{"formula": "Al3GaP2As2", "sg": "Fmm2", "xc": "DFT (PBE)", "volume per atom [Å³/atom]": 22.2}
{"formula": "Sn3STe2", "sg": "I4/mmm", "xc": "rSCAN", "volume per atom [Å³/atom]": 29.8}
{"formula": "LaNi3", "sg": "R-3m", "xc": "DFT (PBEsol)", "volume per atom [Å³/atom]": 14.6, "measured": "volume = 15.56 Å³/atom (diffraction)"}
{"formula": "ZrSe2", "sg": "I41/amd", "xc": "GFN1-xTB (tight binding)", "volume per atom [Å³/atom]": 25.9}
{"formula": "ScPb2NbO6", "sg": "Amm2", "case": "-0.5% equibiaxial strain in (001)", "xc": "MS2", "volume per atom [Å³/atom]": 13.8}
{"formula": "Pd3Ag3Sn2", "sg": "Pmm2", "case": "+1% equibiaxial strain in (001)", "xc": "DFT (PBE)", "volume per atom [Å³/atom]": 17.8}
{"formula": "Ag2In2PF", "sg": "P4mm", "case": "at 10 GPa", "xc": "r2SCAN meta-GGA", "volume per atom [Å³/atom]": 17.3}
{"formula": "W2Mo2Se3Te5", "sg": "Pm", "case": "-1.5% equibiaxial strain in (001)", "xc": "r²SCAN+D3(BJ)", "volume per atom [Å³/atom]": 23.7}
{"formula": "8H-zinc(II) sulfide", "sg": "P6_3mc", "xc": "Stillinger-Weber (force field)", "volume per atom [Å³/atom]": 19.7, "measured": "volume = 19.71 Å³/atom (8-layer polytype, diffraction)"}
{"formula": "La2Au4AgIn", "sg": "R-3m", "xc": "DFT (PBE)", "volume per atom [Å³/atom]": 23.7}
{"formula": "InGaPAs", "sg": "C2", "case": "C2 ordering", "xc": "GFN1-xTB (tight binding)", "volume per atom [Å³/atom]": 24.4}
{"formula": "Zr2CN", "sg": "C2/m", "xc": "AM05", "volume per atom [Å³/atom]": 12.3}
{"formula": "L10 NiPt", "sg": "P4/mmm", "case": "spins alternating (001) planes", "xc": "RPBE", "remark": "doubtful: the cell isn't fully relaxed", "volume per atom [Å³/atom]": 13.6}
{"formula": "CoCu", "sg": "P-6m2", "case": "+2.25% equibiaxial strain in (10-10)", "xc": "DFT-LDA", "volume per atom [Å³/atom]": 10.8}
{"formula": "ordered Sn0.875Si0.125", "sg": "P3m1", "xc": "r2SCAN meta-GGA", "volume per atom [Å³/atom]": 33.2}
{"formula": "ilmenite zinc tin trioxide", "xc": "DFT (PBEsol)", "volume per atom [Å³/atom]": 11.5}
{"formula": "TiPdSi2", "sg": "Pmc21", "case": "-2.4% uniaxial strain along [001]", "xc": "SevenNet-l3i5 (machine-learned potential)", "remark": "doubtful: it relaxed to a cell whose proportions differ from the given one's by over 8%", "volume per atom [Å³/atom]": 14.9}
{"formula": "anatase titania", "sg": "I4_1/amd", "xc": "r2SCAN meta-GGA", "volume per atom [Å³/atom]": 11.4, "measured": "volume = 11.36 Å³/atom (diffraction)"}
{"formula": "NbWCN", "sg": "Pmma", "case": "-3% equibiaxial strain in (001)", "xc": "DFT (PBEsol)", "volume per atom [Å³/atom]": 9.9}
{"formula": "Mg3Cd3SeTe5", "sg": "P3m1", "case": "+3.6% equibiaxial strain in (10-10)", "xc": "r2SCAN meta-GGA", "volume per atom [Å³/atom]": 34.5}
{"formula": "ZrSnSSe3", "sg": "P3m1", "case": "+2.4% equibiaxial strain in (0001)", "xc": "r²SCAN+rVV10", "volume per atom [Å³/atom]": 26.2}
{"formula": "MoFeGe", "sg": "Pnma", "xc": "DFT (PBE)", "volume per atom [Å³/atom]": 13.6}
{"formula": "VCoSi", "sg": "F-43m", "case": "-3% biaxial strain in the (001) plane", "xc": "DFT (PBEsol)", "volume per atom [Å³/atom]": 12.4, "measured": "unstrained VCoSi (Pnma): volume = 12.23 Å³/atom (293 K, diffraction)"}
{"formula": "ordered Sn0.5Si0.5O2", "sg": "Cmmm", "case": "-1.2% equibiaxial strain in (010)", "xc": "rigid-ion Morse (force field)", "volume per atom [Å³/atom]": 9.9}